Calculated properties

| compound | symmetry | system | functional | remark | atomic volume [Å^3/atom] | expt. |
|---|---|---|---|---|---|---|
| Cd6S5Se | C2/m, monoclinic | - | CHGNet 0.3.0 (machine-learned potential) | - | 21.3 | - |
| RuCu2Al6 intermetallic | I4/mmm, tetragonal | -1.5% (001) biaxial strain | DFT-PBEsol | - | 15.8 | - |
| GaB3N2Sb2 | P3m1 | - | PET-OMAD-S (machine-learned potential) | - | 13.2 | - |
| Pb2FeTaO6 | P4/mmm | - | DFT-r2SCAN | not the ground state; doubtful | 12.8 | - |
| GeSi2 | Cm, monoclinic | +0.75% (001) biaxial strain | DFT-PBEsol | - | 21.2 | - |
| SbVS4 | P3m1 | -3% biaxial strain in the (0001) plane | PBE+D3(BJ) | - | 19.0 | - |
| Cd6S3Se2Te | Cm, monoclinic | uniaxial strain ε = +0.8% along [010] | PET-MAD-S 1.6+D3(BJ) (machine-learned potential) | - | 27.6 | - |
| MgLiSn intermetallic | F-43m, cubic | - | DFT (LDA) | - | 20.4 | - |
| beta-pyrochlore Os2CsO6 | - | - | DFT-PBE | - | 15.1 | - |
| Mn8DyAs2P3 | Pmmn, orthorhombic | - | DFT-PBE | - | 13.5 | - |
| beta-MoSi2 | P6222, hexagonal | uniaxial strain ε = +2.4% along [1-100] | DFT (LDA) | - | 13.2 | unstrained MoSi2 (I4/mmm): volume 13.42 Å³/atom (diffraction) |
| BiCu2Sn intermetallic | Pmmn, orthorhombic | - | PET-OMat-S (machine-learned potential) | - | 21.5 | - |
| VNbO4 (vanadium niobium oxide) | Cmmm, orthorhombic | -1% (010) biaxial strain | SevenNet-l3i5 (machine-learned potential) | - | 11.5 | - |
| BaCaTi2O6 | P4/mmm | - | MACE-MPA-0 (machine-learned potential) | - | 12.4 | - |
| cubic TiBaO3 | - | - | DFT-PBEsol | - | 12.5 | volume 13.14 Å³/atom (298 K, diffraction) |
| ordered Cd0.5Zn0.5Se | P-3m1, trigonal | - | rev-vdW-DF2 | - | 25.9 | - |
| MoCr4CAs4 | P3m1, trigonal | - | DFT-PBE | - | 13.3 | - |
| ReMoC2Se2 | P2/m, monoclinic | - | SevenNet-l3i5 (machine-learned potential) | - | 15.6 | - |
| CaZrSb2 (calcium zirconium antimonide) | R-3m, rhombohedral | - | MACE-MPA-0 (machine-learned potential) | - | 28.3 | - |
| delafossite CuLaO2 | R-3m, rhombohedral | - | MACE-MPA-0 (machine-learned potential) | - | 18.4 | volume 18.10 Å³/atom (diffraction) |
| CdSnMgO3 (cadmium tin magnesium oxide) | Pmm2, orthorhombic | - | TPSS | - | 17.9 | - |
| zinc-blende ScN | - | - | AM05 | - | 14.3 | ScN (Fm-3m): volume 11.39 Å³/atom (diffraction) |
| chalcopyrite InLiTe2 | I-42d, tetragonal | - | PET-OMat-S (machine-learned potential) | - | 34.1 | - |
| Ti2N2S | Cmc21, orthorhombic | - | SevenNet-l3i5+D3(BJ) (machine-learned potential) | - | 16.9 | - |
| RbNbSe3 | Amm2 | - | DFT-PBEsol | - | 27.1 | - |
| KAgIn2Se4 (potassium silver indium selenide) | I-4, tetragonal | pressurized to 8 GPa | DFT-PBE | - | 24.0 | - |
| KTaO3 | Pm-3m | - | DFT-PBEsol | - | 12.7 | volume 12.69 Å³/atom (298 K, diffraction) |
| SnSSe | P3m1 | - | PBE+D3(BJ) | - | 24.0 | - |
| Cd2FeGaO5 (cadmium iron gallium oxide) | Cc, monoclinic | - | PBE+U | - | 12.7 | - |
| SrSi2-type BaSi2 | - | - | PET-OMat-S (machine-learned potential) | - | 25.9 | BaSi2 (P-3m1): volume 25.20 Å³/atom (diffraction) |
| AuIn intermetallic | Imma, orthorhombic | - | vdW-DF-C09 | - | 20.5 | - |
| Re3Mn3In2C2 | P4mm | +1% biaxial strain in the (110) plane | DFT-PBEsol | not the ground state | 13.2 | - |